First-principles data

* GdCoSi [#129]: DFT (r2SCAN) atomic volume 17.7 Å³/atom
* NiPt2Zn [P4/mmm]: vdW-DF-C09 atomic volume 13.4 Å³/atom
* ZrCd₂ [#70]: DFT (PBEsol) atomic volume 21.1 Å³/atom
* In7Al [Fm-3m]: DFT (r2SCAN) atomic volume 25.1 Å³/atom
* Sr₂Cd₄AlInSi₂ [#5]: hybrid DFT (HSE06) atomic volume 24.1 Å³/atom
* Ta5Pt [Cmmm]: DFT (PBEsol) atomic volume 17.1 Å³/atom
* LuNi4In [F-43m]: SevenNet-0 (machine-learned potential) atomic volume 14.2 Å³/atom
* B2AsP [P3m1], 1 + 1 superlattice: DFT (r2SCAN) atomic volume 12.7 Å³/atom
* BaSrMgAs2 [Cmc21], at 2 GPa: SG4 atomic volume 28.2 Å³/atom
* magnesium fluoride [#205], under 4 GPa pressure: PET-OMat-S (machine-learned potential) atomic volume 10.1 Å³/atom [experiment: MgF2 (P42/mnm) at ambient pressure: volume = 10.87 Å³/atom (diffraction)]
* HfRuCuSi2 [I-4m2]: TM atomic volume 14.3 Å³/atom
* WSSe [#8]: PET-MAD-S 1.6+D3(BJ) (machine-learned potential) atomic volume 19.3 Å³/atom
* CsBe₄P₃ [#123], under 16 GPa pressure: DFT (LDA) atomic volume 13.3 Å³/atom
* Pb2CdSn2S5 [R-3m]: DFT (PBEsol) atomic volume 23.7 Å³/atom
* titanium disulfide [#136]: DFT (LDA) atomic volume 18.4 Å³/atom [experiment: TiS2 (C2/m): volume = 39.12 Å³/atom (diffraction)]
* Mg3AuN [Pm-3m]: r2SCAN+SOC atomic volume 15.0 Å³/atom